Calculated properties

With DFT (PBE), we obtain for GaSb (I-4m2) a density of 6.586 g/cm³, a mean distance to the nearest neighbour of 2.883 Å, a lattice constant a of 5.548 Å, a lattice constant c of 3.138 Å and a shortest distance from Ga to another atom of 2.883 Å. Measurements on GaSb (F-43m) find a density of 5.6137 g/cm³ (single crystal, 298 K).

Calculations on a 2D slab of MoTe₂ (molybdenum telluride) with DFT (PBE) yield an electron affinity of 3.82 eV.

With DFT (PBEsol), we obtain for MgSiN₂ (R3m) a volume of 10.9 Å³/atom.

Calculations on La₃InB (lanthanum indium boride) (Pm3̄m) with DFT (PBEsol) (remark: doubtful: it includes the strain energy of another functional's geometry) yield an energy of formation of -0.14 eV/atom.

With DFT (PBE), we obtain for MgCd₃Zn₂S₆ (magnesium cadmium zinc sulfide) (P3m1) (biaxially strained by +1% in the (0001) plane) a hole mass (harmonic mean over directions) of 0.425 m_e, an energy relative to the unstrained cell of 1.246 meV/atom and a mean in-plane stress, positive in tension of 1.009 GPa.

With vdW-DF-cx, we obtain for LaNbO₃ (lanthanum niobium oxide) (Pm3̄m) a bulk modulus of 199 GPa.

Calculations on AlB2-type ThAl₂ (-1.2% [0001] uniaxial strain) with r2SCAN+rVV10 yield a density of states within about 0.2 eV of the Fermi level of 0.210 states/eV per atom and a mean Fermi velocity of 4.528 10⁵ m/s.

Calculations on AlBN2 (Pmma) with rev-vdW-DF2 yield a computed band gap of 2.35 eV.

With DFT (PBE), we obtain for VN (vanadium nitride) (P6₃/mmc) a volume of 8.7 Å³/atom. As measured, VN (Fm-3m) has a volume of 8.77 Å³/atom (diffraction).

Calculations on alpha-Ge₃N₄ (biaxially strained by +4.5% in the (0001) plane) with DFT-LDA yield a lattice constant a of 8.570 Å, a lattice constant c of 5.767 Å, a density of 4.960 g/cm³, a mean distance to the nearest neighbour of 1.859 Å, a shortest distance from Ge to its first shell of neighbours of 1.849 Å and a longest distance from Ge to its first shell of neighbours of 1.898 Å. Experimentally, unstrained Ge3N4 (P31c) has a = 8.202, c = 5.941 Å (powder). Experimentally, unstrained Ge3N4 (α, P31c) has a density of 5.25 g/cm³.

With r2SCAN meta-GGA, we obtain for HfSiC₂ (P3m1) (uniaxial strain ∥ [0001]: +2%, transverse dimensions constant) a mean electron mass of 0.39 m_e.

With DFT (PBEsol), we obtain for HfGeO₄ (I4₁/a) (biaxially strained by +1.5% in the (001) plane) a volume of 10.4 Å³/atom. Experiment gives unstrained HfGeO4 (I41/a) a volume of 10.34 Å³/atom (diffraction).

With DFT (PBEsol), we obtain for Sn₂PF (Pmn2₁) a hole mass (harmonic mean over directions) of 0.469 m_e.

Calculations on a sheet of GaS (+1.6% uniaxial strain in its plane, at right angles to a shortest lattice vector) with DFT (PBE) (remark: without LO-TO splitting) yield a top optical phonon of 344 cm-1.

Calculations on Ca₂BiNbO₆ (calcium bismuth niobium oxide) (Amm2) with r2SCAN+rVV10 (remark: doubtful) yield a hole mass (harmonic mean over directions) of 1.557 m_e.

With PET-OMat-S (machine-learned potential), we obtain for rock-salt SrSe (Fm-3m) a volume of 31.3 Å³/atom. When SrSe (Fm-3m) is measured, the volume is 30.23 Å³/atom (diffraction).

Calculations on V₆AlP (vanadium aluminum phosphide) (Pm3̄) with SevenNet-l3i5 (machine-learned potential) yield a lowest optical phonon at the zone centre (negative if imaginary) of 157.6 cm⁻¹.

Calculations on IrNiGe₂ (iridium nickel germanide) (Pmn2₁) (biaxially strained by -1% in the (001) plane) with PET-OMat-S (machine-learned potential) yield an energy relative to the unstrained cell of 2.217 meV/atom and a mean in-plane stress, positive in tension of -2.358 GPa.

With PBE+D3(BJ), we obtain for Nb₂Mo₂S₃Se₅ (P3m1) (remark: doubtful) a density of states within about 0.4 eV of the Fermi level of 0.376 states/eV per atom.

Calculations on Sr₂BiTaO₆ (strontium bismuth tantalum oxide) (Pmm2) with r2SCAN meta-GGA yield a computed band gap of 2.07 eV.

Calculations on GeSi₂ (Imm2) (biaxially strained by +0.8% in the (001) plane) with DFT (PBEsol) yield an energy relative to the unstrained cell of 1.241 meV/atom and a mean in-plane stress, positive in tension of 1.224 GPa.

With PET-OMat-S+D3(BJ) (machine-learned potential), we obtain for 1T-SnS₂ a lowest optical phonon at the zone centre (negative if imaginary) of 199.8 cm⁻¹.

Calculations on Mg₂SnHfO₆ (magnesium tin hafnium oxide) (R3) with LAK yield a hole mass (harmonic mean over directions) of 1.931 m_e.

With DFT (PBEsol), we obtain for triclinic NiV₂O₆ a net moment of 0.22 μB/atom.